Computed values

compound  symmetry  system  theory  remark  result  experiment
B19 PtV  -  +3% uniaxial strain along [001]  PET-OMAD-S (machine-learned potential)  -  volume 14.0 Å³ per atom  unstrained PtV (P4/mmm): volume = 14.08 Å³/atom (diffraction)
CGeSi2  P-4m2, no. 115  -  HSE06 hybrid DFT  -  computed band gap 0.51 eV  -
In2Te3  I41md  -  WC  -  computed smallest direct gap 1.220 eV  In2Te3 (F-43m): smallest direct gap = 1.14 eV (298 K)
AgAlS2  P3m1, no. 156  +1.5% biaxial strain in the (0001) plane  r2SCAN meta-GGA  -  strain normal to the (0001) plane -0.802 %  -
Mo5Y  P4/mmm, no. 123  -  r2SCAN meta-GGA  -  resistivity from phonons at 300 K (in the basal plane) 12.81 μΩ cm; resistivity from phonons at 300 K (along c) 31.76 μΩ cm; electron-phonon coupling constant λ 0.453; electrons' mean free path at 300 K 6.552 nm  -
BaIn2O4  P6_322, no. 182  -  DFT (PBEsol)  -  mean electronic relative permittivity 4.221; long-wavelength refractive index (mean over directions) 2.054  -
GaS  R-3m  -0.5% uniaxial strain along [0001]  rev-vdW-DF2  -  volume 21.8 Å³ per atom  unstrained GaS (P63/mmc): volume = 21.57 Å³/atom (diffraction)
CdHg2MgTe4  Pm, no. 6  -  PET-MAD-S 1.6 (machine-learned potential)  -  lowest optical phonon at the zone centre (negative if imaginary) 20.67 cm⁻¹  -
AuBr2Cl2K2  Cmmm, no. 65  -  r2SCAN+D4+SOC  -  volume 30.9 Å³ per atom  -
Cs2O8PbS2  R-3m, no. 166  -  r2SCAN meta-GGA  -  lattice constant a 5.714 Å; lattice constant c 23.18 Å; density 5.054 g/cm³; mean distance to the nearest neighbour 1.793 Å  -
Li2N2Sn  P-3m1, no. 164  -  GW (G₀W₀@PBE)  -  computed smallest direct gap 3.171 eV  -
Mo2S2Se4W  Cm, no. 8  -  PET-OMat-S+D3(BJ) (machine-learned potential)  -  formation energy -0.76 eV per atom  -
Ir3Ni  P-6m2, no. 187  -  HSE06 hybrid DFT  -  density of states within about 0.2 eV of the Fermi level 0.967 states/eV per atom; mean Fermi velocity 4.775 10⁵ m/s  -
OTi6  P-31m, no. 162  +2.4% uniaxial strain along [0001]  DFT (PBEsol)  without LO-TO splitting  highest zone-center phonon 507 cm⁻¹  -
LiLa2TaS4O2  P1  -  MACE-MPA-0 (machine-learned potential)  -  bulk modulus 50 GPa  -
Al3Nb2Pt  Cmmm, no. 65  -  PET-OMAD-S (machine-learned potential)  without LO-TO splitting  highest zone-center phonon 341 cm⁻¹  -